Compound; Space group; Case; Method; Remark; Result; measured
Ag3AsO4; P-43n; +3% biaxial strain in the (001) plane; PET-OMAD-S (machine-learned potential); without LO-TO splitting; top optical phonon 728 cm⁻¹; -
Ge3Sn3C2; R3m, rhombohedral; -; HSE06; -; volume 19.8 Å³ per atom; -
Zn4Hg4S7Se; P3m1, trigonal; -; PBEsol; -; lowest optical phonon at the zone centre (negative if imaginary) 14.97 cm⁻¹; -
ferric niobate; F222, orthorhombic; -; PET-OMat-S (machine-learned potential); -; volume 12.9 Å³ per atom; FeNbO4 (P2/c): volume = 10.82 Å³/atom (diffraction)
PtPN; P2_13, cubic; -; HSE06; -; theoretical band gap 2.19 eV; -
CrTi2Hf; Immm, orthorhombic; -; LDA; -; "density of states within about 0.2 eV of the Fermi level 1.163 states/eV per atom; mean Fermi velocity 2.680 10⁵ m/s"; -
NbOsAs; F-43m; -; HSE06; -; mean electron mass 0.29 electron masses; -
wurtzite magnesium telluride; -; -; r2SCAN; -; volume 33.7 Å³ per atom; volume = 32.42 Å³/atom (diffraction)
Zn2Sr3Ba; P4mm, tetragonal; under uniaxial strain of +2% in the [001] direction; r2SCAN; -; mean transverse strain -0.316 %; -
stannite SnCdAg2Se4; -; biaxial ε∥ = +3%, (110) plane; r2SCAN; -; strain normal to the (110) plane -2.893 %; -
lanthanum scandium oxide; P2_1/m, monoclinic; -; PBEsol; -; energy of formation -3.52 eV per atom; -
CoCdOS; P4/nmm, tetragonal; -; v2-sregTM; -; net moment 0.20 μB per atom; -
Ir3Ru; Pmmm, orthorhombic; -; RPA@r²SCAN; -; energy of formation -0.04 eV per atom; -
Sn3Ga3Au2CuZr3; P-1, triclinic; (010)-plane biaxial strain: -3%, cell clamped out of plane; MS-PBEl; -; density of states within about 0.4 eV of the Fermi level 0.379 states/eV per atom; -
NiAuO2; P6_3/mmc, hexagonal; cell parameters taken from AuRhO2; PBEsol; -; "density of states within about 0.2 eV of the Fermi level 0.523 states/eV per atom; spin polarisation near the Fermi level 67.03 %; largest spin moment on one atom 0.784 μB"; -
Zr2As; P-62m, hexagonal; -; r2SCAN; -; energy of formation -1.02 eV per atom; -
Rb4HI2Cl; Cmmm, orthorhombic; -; r2SCAN; doubtful; hole mass (harmonic mean over directions) 5.279 m_e; -
ruthenia; P4_2/mnm, tetragonal; -; PBEsol; -; density of states within about 0.2 eV of the Fermi level 0.582 states/eV per atom; -
Ba5S4Se; C2/m, monoclinic; -; PET-OMat-S (machine-learned potential); -; volume 34.4 Å³ per atom; -
Cs4Cd2SnSi; Amm2; -; SCAN; -; mean electron mass 0.46 electron masses; -
Nb2Ba2O7; C2/m, monoclinic; -; SevenNet-l3i5 (machine-learned potential); -; "shear modulus (Hill average) 15.96 GPa; Young's modulus (Hill average) 43.35 GPa; Poisson's ratio (Hill average) 0.358; longitudinal speed of sound in a polycrystal 4.216 km/s; transverse speed of sound in a polycrystal 1.982 km/s; elastic Debye temperature 239.7 K"; -
Cd4K2RbCsAs4; C2/m, monoclinic; under uniaxial strain of +1.2% in the [001] direction; r2SCAN; -; "lattice constant a 22.65 Å; lattice constant b 4.536 Å; lattice constant c 7.977 Å; density 4.530 g/cm³; mean distance to the nearest neighbour 2.994 Å; shortest distance from Rb to its first shell of neighbours 3.797 Å"; -
MnNb5; Cmmm, orthorhombic; -; LDA; -; density of states within about 0.2 eV of the Fermi level 0.987 states/eV per atom; -
NiPd4; C2/m, monoclinic; -; r2SCAN; -; volume 14.3 Å³ per atom; -
Ba2NaIn; Fm-3m; -; PBEsol; -; lowest optical phonon at the zone centre (negative if imaginary) 48.93 cm⁻¹; -
SnCo2Ti; I4/mmm, tetragonal; -; BEEF-vdW; -; net moment 0.50 μB per atom; SnCo2Ti (full Heusler, Fm-3m): saturation moment per atom = 0.49 μB
InSr2Ba; I4/mmm, tetragonal; -; PET-OMat-S (machine-learned potential); -; bulk modulus 13 GPa; -
Ti2Si; P4/nmm, tetragonal; -; r2SCAN; -; theoretical band gap 0.00 eV; -
ZnCdPdSc; F-43m, cubic; -; PBEsol; without LO-TO splitting; top optical phonon 233 cm⁻¹; -
Al2CuMn; P4/mmm, tetragonal; -; LDA+SOC; -; net moment 0.50 μB per atom; -
CdSr2AsSb; Cmc2_1, orthorhombic; -; HSE06; -; longest distance from Cd to its first shell of neighbours 3.016 Å; -
Zr3Ge; Pm-3m, cubic; -; LDA; -; "density of states within about 0.2 eV of the Fermi level 1.179 states/eV per atom; mean Fermi velocity 3.476 10⁵ m/s"; -